{"formula": "ZnGeN₂", "sg": "R3̄m", "case": "-1.2% equibiaxial strain in (0001)", "xc": "mBJ", "mean electron effective mass [electron masses]": 0.37}
{"formula": "zinc-blende InP", "sg": "F4̄3m", "measured": "electron mass 0.078 m_e (zincblende)", "xc": "WC", "mean electron effective mass [electron masses]": 0.06}
{"formula": "cubic BAs", "sg": "F4̄3m", "case": "ε_[111] = +1.5%, uniaxial", "xc": "PBE+D3(BJ)", "mean electron effective mass [electron masses]": 0.30}
{"formula": "TlYS2", "sg": "R-3m", "xc": "rVV10", "mean electron effective mass [electron masses]": 1.06}
{"formula": "ScAgSe₂", "sg": "P3̄m1", "case": "-0.75% equibiaxial strain in (0001)", "xc": "GLLB-SC", "mean electron effective mass [electron masses]": 0.60}
{"formula": "sphalerite-type CdSe", "measured": "CdSe (F-43m): electron mass 0.119 m_e (film, doped, 10.5 nm, 4.2 K, cyclotron resonance)", "xc": "LDA", "mean electron effective mass [electron masses]": 0.05}
{"formula": "GaAlN₂", "sg": "R3m", "case": "-0.8% equibiaxial strain in (0001)", "xc": "PBE", "mean electron effective mass [electron masses]": 0.23}
{"formula": "SiC", "sg": "P3m1", "case": "at 2.5 GPa", "measured": "SiC (phase not stated) at ambient pressure: electron mass 0.6 m_e", "xc": "PBE", "mean electron effective mass [electron masses]": 0.35}
{"formula": "rock-salt CsF", "sg": "Fm3̄m", "case": "-2% equibiaxial strain in (001)", "xc": "r2SCAN", "mean electron effective mass [electron masses]": 0.58}
{"formula": "InB3N4", "sg": "P-43m", "xc": "r2SCAN", "mean electron effective mass [electron masses]": 0.82}
{"formula": "cubic AlAs", "case": "ε_[001] = +1%, uniaxial", "measured": "unstrained AlAs (F-43m): electron mass 0.35 m_e (density-of-states, approximate)", "xc": "PBE+D3(BJ)", "mean electron effective mass [electron masses]": 0.31}
{"formula": "wurtzite BN", "xc": "PBEsol", "mean electron effective mass [electron masses]": 0.41}
{"formula": "wurtzite ZnTe", "sg": "P63mc", "case": "at 1.5 GPa", "measured": "ZnTe (F-43m) at ambient pressure: electron mass 0.12 m_e (weighted average over directions)", "xc": "PBEsol+D3(BJ)+SOC", "mean electron effective mass [electron masses]": 0.08}
{"formula": "fluorite CdF₂", "sg": "Fm3̄m", "case": "+0.8% equibiaxial strain in (001)", "measured": "unstrained CdF2 (Fm-3m): electron mass 0.4 m_e", "xc": "r2SCAN", "mean electron effective mass [electron masses]": 0.40}
{"formula": "dolomite (CaMgC₂O₆)", "xc": "SCAN", "mean electron effective mass [electron masses]": 1.65}
{"formula": "wurtzite AlN", "sg": "P6₃mc", "case": "ε_[112̄0] = +1%, uniaxial", "xc": "mBJ", "mean electron effective mass [electron masses]": 0.34}
{"formula": "rhombohedral LiNbO₃", "sg": "R3c", "xc": "PBEsol", "remark": "doubtful", "mean electron effective mass [electron masses]": 1.30}
{"formula": "cubic GaP", "case": "in the AlP lattice", "measured": "GaP (F-43m): electron mass 0.25 m_e (n-type, cyclotron mass, B along [100], pulsed-field cyclotron resonance)", "xc": "PBEsol", "mean electron effective mass [electron masses]": 0.32}
{"formula": "Al₂AsSb", "sg": "P4̄m2", "case": "+1.5% (001) biaxial strain, out-of-plane dimension fixed", "xc": "LDA", "mean electron effective mass [electron masses]": 0.09}
{"formula": "BaAlGeH", "sg": "P3m1", "case": "+2% equibiaxial strain in (0001)", "xc": "LDA (VWN)", "mean electron effective mass [electron masses]": 0.24}
{"formula": "Cu₂O", "sg": "Pn3̄m", "case": "under 16 GPa pressure", "measured": "Cu2O (cuprite, Pn-3m) at ambient pressure: electron mass 0.99 m_e (polaron mass, uncorrected)", "xc": "r2SCAN", "mean electron effective mass [electron masses]": 0.96}
{"formula": "ScInN₂", "sg": "P4/mmm", "xc": "LDA", "remark": "doubtful", "mean electron effective mass [electron masses]": 0.31}
{"formula": "rock-salt BaS", "case": "+1.5% (111) biaxial strain, out-of-plane dimension fixed", "xc": "PBEsol", "mean electron effective mass [electron masses]": 0.43}
{"formula": "ZB GaAs", "measured": "electron mass 0.067 m_e (bulk)", "xc": "r2SCAN", "mean electron effective mass [electron masses]": 0.05}
{"formula": "Sr₂ZnN₂", "sg": "I4/mmm", "xc": "PBEsol", "mean electron effective mass [electron masses]": 0.33}
{"formula": "zinc-blende CdTe", "case": "+0.5% equibiaxial strain in (001)", "measured": "unstrained CdTe (F-43m): electron mass 0.092 m_e (bare mass, polaron effect removed, cyclotron resonance)", "xc": "PBE", "mean electron effective mass [electron masses]": 0.05}
{"formula": "wurtzite ZnO", "sg": "P6₃mc", "case": "-0.8% equibiaxial strain in (0001)", "measured": "unstrained ZnO (hexagonal, P63mc): electron mass 0.27 m_e (300 K)", "xc": "PBEsol", "mean electron effective mass [electron masses]": 0.13}
{"formula": "rock-salt NaCl", "xc": "PBE+SOC", "mean electron effective mass [electron masses]": 0.40}
{"formula": "wurtzite BeS", "xc": "PBEsol", "mean electron effective mass [electron masses]": 0.41}
{"formula": "NaCl-type CaS", "case": "ε_[001] = +1.2%, uniaxial", "xc": "PBEsol", "remark": "doubtful", "mean electron effective mass [electron masses]": 0.40}
{"formula": "CdI2-type ZnH₂O₂", "xc": "PBE", "mean electron effective mass [electron masses]": 0.35}
{"formula": "fluorite CaF₂", "xc": "optB88-vdW", "mean electron effective mass [electron masses]": 0.55}